Computed values

hexagonal tantalum digermanide (P6₂22) (under biaxial strain of -4.5% in the (101̄0) plane) was studied in revTPSS, where its electronic density of states near the Fermi level (within about 0.2 eV) equals 0.328 states/eV per atom.

anti-Ruddlesden-Popper Ca₄P₂O (under biaxial strain of +1.5% in the (110) plane) was studied in GLLB-SC, where its effective mass of electrons equals 0.34 m_e.

monoclinic NbLi₆AsO₈ (P2) was studied in HSE06@PBE, where its calculated minimum direct band gap equals 5.397 eV.

pyrochroite MnH₂O₂ (P3̄m1) was studied in r2SCAN+rVV10 (remark: not the ground state), where its effective mass of electrons equals 0.40 m_e.

2H-germanium (ε = +2.4% along [112̄0], all other strain components zero) was studied in r²SCAN (remark: without LO-TO splitting), where its highest Γ-point phonon frequency equals 294 1/cm. Experiment gives unstrained Ge (4-layer polytype, P63/mmc) a highest zone-centre phonon of 299 cm⁻¹ (powder, Raman).

tetragonal GaAuMn₆C₂ (P4/mmm) was studied in PW91, where its calculated band-gap energy equals 0.00 eV.

rhombohedral GeSi₄ (R3m) (under biaxial strain of +0.75% in the (0001) plane) was studied in Tersoff (force field), where its total energy per atom referenced to zero strain equals 1.487 meV/atom and its average in-plane stress (tensile positive) equals 1.534 GPa.

tetragonal PZT 50/50 (P4/mbm) was studied in PBEsol+U (remark: doubtful: it includes the strain energy of another functional's geometry), where its ΔE relative to the I4/m configuration equals 8.452 meV/atom.

Within PET-MAD-S 1.6 (machine-learned potential), Pb3HgVP4 (P-43m) (remark: without LO-TO splitting) is found to have a highest Γ-point phonon frequency of 373 1/cm.

Within GGA-PBEsol, rhombohedral InScN₂ (R3̄m) is found to have a min. optical phonon freq. at Γ (imag. as negative) of 133.2 1/cm, a relative permittivity ε_r (electronic contribution, averaged over directions) of 9.093, an orientationally averaged refractive index in the long-wavelength limit of 3.015 and a birefringence (n_e − n_o) of -0.088.

calcium oxide was studied in SevenNet-0 (machine-learned potential), where its volume equals 14.2 Å3/atom. In the lab, it shows a volume of 13.97 Å³/atom (293 K, diffraction).

Within AM05, zinc-blende cadmium sulfide (F4̄3m) (remark: without LO-TO splitting) is found to have a highest Γ-point phonon frequency of 235 1/cm. Measurements on CdS (F-43m) find a highest zone-centre phonon of 246 cm⁻¹ (film, 4.1 nm, 100 K, in situ resonant Raman).

monoclinic Nb₂LiKO₆ (C2) (+2.4% (001) biaxial strain, out-of-plane dimension fixed) was studied in r²SCAN, where its average nearest-neighbour interatomic distance equals 2.018 angstrom, its shortest Nb–neighbor distance in the first coordination shell equals 1.920 angstrom and its longest Nb–neighbour distance in the first coordination sphere equals 2.152 angstrom.

Within PET-MAD-S 1.6 (machine-learned potential), tetragonal HfTi₂CN₂ (I4mm) is found to have a formation energy per atom of -1.71 eV per atom.

β-Ge3N4 (P63/m) (-2.4% biaxial strain in the (0001) plane) was studied in WC, where its volume equals 12.2 Å3/atom.

monoclinic Hg₂Pb₃Te₅ (C2/m) (under biaxial strain of +1.2% in the (100) plane) was studied in GGA-PBEsol, where its volume equals 30.9 Å3/atom.